Q: What does r2SCAN+rVV10 give for Fe4ZnGaN2 (P-6m2)?
A: The heat of formation is 0.03 eV/atom.

Task: estimate the MACE-MPA-0 (machine-learned potential) result for NbRu2Al (P4/mmm, tetragonal).
Answer: Hill shear modulus 117.9 GPa, aggregate Young's modulus Y (VRH) 307.6 GPa, single-crystal elastic constant C11 428.4 GPa, single-crystal elastic constant C12 173.6 GPa, single-crystal elastic constant C13 179.3 GPa and single-crystal elastic constant C33 438.0 GPa

Q: What does DFT (PBEsol) give for Ba4Cu4TeSSe4 (P-1)?
A: The cell volume per atom is 24.7 Å³/atom.

Q: What does r2SCANh give for NaAg2AlBr6 (Fm-3m, cubic)?
A: The calculated E_g is 2.04 eV.

Q: What does r2SCAN meta-GGA give for Ti3SiO (Pm-3m)?
A: The cell volume per atom is 13.4 Å³/atom.

Q: What does revTPSS give for rock-salt HfN ([111] axis strained by +2.4%, remaining dimensions unchanged)?
A: The calculated E_g is 0.00 eV.
As measured, unstrained HfN (Fm-3m) has a band gap of 0 eV (a metal, no gap).

Task: estimate the PET-MAD-S 1.6+D3(BJ) (machine-learned potential) result for BaBiTe2F (C2/m, monoclinic).
Answer: heat of formation -1.82 eV/atom

Q: What does r2SCAN meta-GGA give for ordered Ba0.5Ca2.5IrO6 (P1, triclinic)?
A: The largest atomic spin magnetic moment is 1.649 μB.